PBEsol run on LaTaN₂O (Fmmm), -2% uniaxial strain along [010] finished: CBM effective mass = 0.34 mₑ
PBEsol run on MgReSbBi (I4/mmm), at 3 GPa finished: atomic volume = 21.4 A^3/atom
r²SCAN run on orthorhombic ferrous disulfide, +3% biaxial strain in the (001) plane finished: orientationally averaged effective hole mass (harmonic average) = 0.865 mₑ, energy difference ΔE with respect to the unstrained lattice = 24.77 meV per atom, half-trace of the in-plane stress tensor (compression negative) = 9.531 GPa
PBE run on breithauptite (NiSb) (P63/mmc), -0.75% biaxial strain in the (0001) plane finished: cell parameter a = 3.940 angstrom, lattice constant c = 5.195 angstrom, density = 8.584 g/cm3, average distance from each atom to its closest neighbor = 2.608 angstrom, shortest Sb nearest-neighbour distance = 2.619 angstrom, d_max from Sb to its first coordination shell = 2.619 angstrom [observed: unstrained NiSb (NiAs type, P63/mmc): a = 3.948, c = 5.15 Å; unstrained NiSb (breithauptite, P63/mmc): density = 8.23 g/cm³ (specific gravity)]
r²SCAN run on Au₃In (Pmmn) finished: cell parameter a = 4.731 angstrom, lattice parameter b = 6.030 angstrom, lattice constant c = 5.174 angstrom, density = 15.88 g/cm3, average distance from each atom to its closest neighbor = 2.917 angstrom [observed: a = 4.746, b = 5.864, c = 5.168 Å (X-ray diffraction, on the paper's own axes)]
PBE run on SrMnZnSb₂ (Pnma) finished: magnetic moment = 0.00 μ_B/atom
PET-OMat-S+D3(BJ) (machine-learned potential) run on Al₈Te₂Se₃S₃ (Cm) (remark: without LO-TO splitting) finished: highest Γ-point phonon frequency = 456 cm^-1
PBEsol run on CuBiS₂ (P3m1), at 2 GPa finished: density of electronic states g(E) within roughly 0.2 eV on either side of the Fermi level = 0.563 states/eV per atom, mean Fermi velocity ⟨vF⟩ = 4.068 10⁵ m/s
LDA run on AlBNSb (P6̄m2) (remark: doubtful: so small a gap may close between the k-points) finished: calculated band-gap energy = 0.03 eV
WC run on ordered GaP₀.₂As₀.₈ (I4̄), +1.5% biaxial strain in the (001) plane, other dimensions held finished: energy difference ΔE with respect to the unstrained lattice = 5.065 meV per atom, half-trace of the in-plane stress tensor (compression negative) = 2.352 GPa
PBE run on MoS3, sheet, -0.75% uniaxial strain along a shortest lattice vector finished: cell parameter a = 4.398 angstrom, average distance from each atom to its closest neighbor = 2.193 angstrom, shortest S nearest-neighbour distance = 2.113 angstrom, d_max from S to its first coordination shell = 2.842 angstrom
r2SCAN+D3(BJ) run on ordered Ga₀.₂Al₀.₈P (R3m) finished: lowest q = 0 optical phonon frequency ν_opt (minus sign if imaginary) = 67.82 cm^-1, ε∞ (isotropic average) = 7.688, directionally averaged long-wavelength refractive index = 2.773, extraordinary minus ordinary refractive index = -0.008
PBE+D3(BJ) run on InGaAsP (Pmm2) (remark: doubtful: it includes the strain energy of another functional's geometry) finished: formation enthalpy = -0.25 eV atom⁻¹
MACE-MPA-0 (machine-learned potential) run on Cu₂SeP (R3̄m) finished: polycrystalline shear modulus in the Voigt-Reuss-Hill approximation = 16.54 GPa, Hill Young's modulus EH = 46.72 GPa, C11 = 117.2 GPa, C12 = 77.20 GPa, C13 = 78.18 GPa, C33 = 103.0 GPa
PBE run on Fe2CoNi (I-4m2) finished: magnetic moment = 1.80 μ_B/atom
rSCAN run on ZrWN2 (P-6m2) finished: density of electronic states g(E) within roughly 0.2 eV on either side of the Fermi level = 0.369 states/eV per atom, mean Fermi velocity ⟨vF⟩ = 6.444 10⁵ m/s
LDA run on FePS₃ (iron thiophosphate) (C2/m), -2.4% biaxial strain in the (001) plane (remark: not the ground state) finished: atomic volume = 15.5 A^3/atom [observed: unstrained FePS3 (C2/m): volume = 19.73 Å³/atom (diffraction)]
optB88-vdW run on ZrSiO₄ (zirconium(IV) silicate) (P3̄m1) finished: calculated direct gap Eg,dir = 3.733 eV
MACE-MPA-0 (machine-learned potential) run on TaVN2 (P-3m1) finished: bulk elastic modulus = 273 GPa
r²SCAN run on MgSnO₂ (P4/nmm) finished: formation enthalpy = -1.93 eV atom⁻¹
PET-OMat-S (machine-learned potential) run on ScFeGe (P6̄2m) (remark: doubtful: it relaxed to a cell whose proportions differ from the given one's by over 8%) finished: atomic volume = 16.0 A^3/atom
PBEsol run on CaTi₂S₄ (P2/m) finished: density of electronic states g(E) within roughly 0.2 eV on either side of the Fermi level = 0.613 states/eV per atom
PBE run on GeSiO4 (Ima2), on the lattice of SnSiO4 finished: calculated direct gap Eg,dir = 2.513 eV
HSE06 run on CdI2 (P42/nmc) finished: calculated direct gap Eg,dir = 3.170 eV [observed: CdI2 (P63mc): smallest direct gap = 3.8 eV (at an unstated temperature, by optical reflectivity, on a single crystal)]
PBEsol run on AgAlO₂ (silver aluminium oxide) (P6₃/mmc), +0.5% biaxial strain in the (0001) plane finished: ε(0) = 10.6
SevenNet-0+D3(BJ) (machine-learned potential) run on ordered In₀.₈Al₀.₂P (R3m) finished: C44 = 24.51 GPa, νH = 0.321, theoretical Vickers hardness (Hv, empirical model) = 4.150 GPa, longitudinal sound velocity vl (polycrystalline) = 4.880 km s⁻¹, transverse sound velocity vt of the polycrystalline aggregate = 2.508 km s⁻¹, Debye temperature from elastic constants = 288.4 K
rev-vdW-DF2 run on ordered Sc₀.₅Ga₀.₅N (R3̄m) finished: atomic volume = 10.6 A^3/atom
PBE+SOC run on MnP-type iridium monosilicide finished: density of electronic states g(E) within roughly 0.4 eV on either side of the Fermi level = 0.363 states/eV per atom
EAM (force field) run on Fe₅Co₄Ni (P4/mmm) finished: atomic volume = 11.4 A^3/atom
WC run on ordered Hg₀.₅Zn₀.₅S (P6₃mc), +1.6% uniaxial strain along [11-20] finished: energy difference ΔE with respect to the unstrained lattice = 0.779 meV per atom, stress along the uniaxial loading direction (positive for tension) = 0.691 GPa
EDIP (force field) run on SiC (carborundum) (P6₃mc), started as P63mc (form 1) finished: atomic volume = 10.4 A^3/atom [observed: SiC (R3m): volume = 10.34 Å³/atom (diffraction)]
PBEsol run on SnSb (tin antimonide) (P6̄m2) finished: atomic volume = 26.4 A^3/atom [observed: SnSb (Fm-3m): volume = 28.79 Å³/atom (diffraction)]